First-principles data

Task: estimate the r2SCAN+rVV10 result for ordered In0.5Ga0.5Se0.75Te0.25 (space group P3m1) (remark: doubtful: it includes the strain energy of another functional's geometry).
Answer: ΔHf -0.55 eV per atom

Q: What does MACE-MPA-0 (machine-learned potential) give for BaLa2HfO6 (space group R32) (P = 6 GPa)?
A: The cell volume per atom is 16.7 A^3/atom.

Q: What does TPSS give for ordered Ta0.5Nb0.5WCN (space group Pmm2) (under biaxial strain of +4.5% in the (001) plane)?
A: The D(E) averaged from about 0.2 eV below to about 0.2 eV above EF is 0.081 states/eV per atom.

Task: estimate the PET-OMAD-S+D3(BJ) (machine-learned potential) result for Ga5AlSb6 (space group P3m1) (+0.75% biaxial strain in the (11-20) plane).
Answer: ΔE vs. the undeformed cell 1.055 meV per atom and average in-plane stress (tensile positive) 0.797 GPa

Task: estimate the HSE06 hybrid DFT result for rutile MoO2 (space group P42/mnm).
Answer: maximum site-projected spin moment 1.171 μ_B

Task: estimate the RPBE result for Au2PbGeSe4 (space group I-4).
Answer: ΔHf -0.10 eV per atom

Task: estimate the HSE06 hybrid DFT result for cubic SrTiO3 (space group Pm-3m) (-1.5% biaxial strain in the (001) plane).
Answer: computed smallest valence-to-conduction band gap at the same k-point 3.579 eV
Measurements on unstrained SrTiO3 (perovskite, Pm-3m) find a smallest direct gap of 3.75 eV (ellipsometry).

Q: What does DFT (PBEsol) give for BaNi2P2O8 (space group R-3) (under biaxial strain of +1% in the (10-10) plane)?
A: The computed smallest valence-to-conduction band gap at the same k-point is 1.517 eV.

Q: What does MACE-MPA-0 (machine-learned potential) give for LaPd2Sb2 (space group P4/nmm) (+1% equibiaxial strain in (100), other strain components zero)?
A: The ΔE vs. the undeformed cell is 2.774 meV per atom and the average in-plane stress (tensile positive) is 1.852 GPa.

Task: estimate the DFT (PBEsol) result for NiCuSe2S2 (space group P2/m) (sheared by +2.25% between the [010] and [100] axes).
Answer: nearest-neighbor distance averaged over all atoms 2.282 Å, minimum distance from Se to its nearest neighbors 2.369 Å and longest Se–X distance (X = first-shell neighbor) 2.424 Å

Q: What does DFT (PBE) give for TiTaNbRu3 (space group Pmm2) (remark: doubtful: it includes the strain energy of another functional's geometry)?
A: The ΔHf is -0.39 eV per atom.

Q: What does DFT (PBE) give for α-Si3N4 (space group P31c) (+4.5% shear strain between [1-100] and [0001])?
A: The ΔE vs. the undeformed cell is 8.430 meV per atom and the τ is 5.614 GPa.

Q: What does DFT (PBE) give for SnGeSiS6 (space group Cc)?
A: The average electron effective mass is 0.57 m_e.

Task: estimate the r2SCAN+D3(BJ) result for Hf2ZrS5Se (space group P3m1).
Answer: average electron effective mass 0.71 m_e

Q: What does DFT (PBEsol) give for Sb2RuAlO6 (space group C2/m) (P = 12 GPa)?
A: The D(E) averaged from about 0.2 eV below to about 0.2 eV above EF is 0.343 states/eV per atom and the spin polarisation of the electronic states near the Fermi level is -13.22 %.

Q: What does HSE06@PBE give for ordered ZnGeAs0.5P1.5 (space group C2) (P = 6 GPa)?
A: The computed bandgap energy is 1.72 eV.